Computed values

At the r2SCAN level, the (01-12) surface of ScAl2Ge2 in P-3m1 shows a vacuum work function of 4.24 eV. According to first-order quasi-harmonic phonons in HSE06+D3 (with r2SCAN's k-mesh correction), AgGaS2 in Pna21 has a V(300 K) from first-order QHA with HSE06 of 21.10 A^3/atom and an absolute ratio of negative- to positive-Grüneisen mode contributions to thermal expansion at 300 K (HSE06) of 21 %. In the lab, AgGaS2 (I-42d) shows a volume of 21.15 Å³/atom (diffraction).